Calculated properties

We ran PBEsol on NaLi2F3 [I4/mmm] (remark: doubtful: it includes the strain energy of another functional's geometry) and found that its enthalpy of formation is -2.81 eV per atom.
When CaPbPBr [Pmm2] is calculated with r2SCAN, the enthalpy of formation is -0.96 eV per atom.
When Hf<sub>2</sub>W<sub>2</sub>N<sub>5</sub> [C2/m] is calculated with LDA, the enthalpy of formation is -1.39 eV per atom.
We ran PBE on PrMnSn<sub>4</sub> [P2/m] and found that its enthalpy of formation is -0.27 eV per atom.
We ran PBEsol on WCr3O8 [Cmmm] and found that its enthalpy of formation is -2.09 eV per atom.
When ordered Ge<sub>0.375</sub>Si<sub>0.625</sub> [R3m] is calculated with r2SCAN, the enthalpy of formation is 0.01 eV per atom.
We ran AM05 on HfSiO4 [P2] (remark: doubtful: it includes the strain energy of another functional's geometry) and found that its enthalpy of formation is -2.96 eV per atom. Experimentally, HfSiO4 (I41/amd) has a formation enthalpy of -2050 kJ/mol, or -3.542 eV/atom (powder, 298 K, drop solution calorimetry).
We ran SevenNet-l3i5 (machine-learned potential) on FeBiCl [Pmn2<sub>1</sub>] and found that its enthalpy of formation is -0.08 eV per atom.
When MoReSe<sub>4</sub> [P-6m2] is calculated with PET-MAD-S 1.6 (machine-learned potential) (remark: doubtful: it includes the strain energy of another functional's geometry), the enthalpy of formation is -0.42 eV per atom.
We ran PBEsol on Ti<sub>6</sub>O [P-31m] and found that its enthalpy of formation is -0.87 eV per atom.
When Cs2Ag2TiSe4 [P42/mcm] is calculated with LDA, the enthalpy of formation is -0.96 eV per atom.
When Ga<sub>3</sub>NPAs [P3m1] is calculated with PBEsol, the enthalpy of formation is -0.18 eV per atom.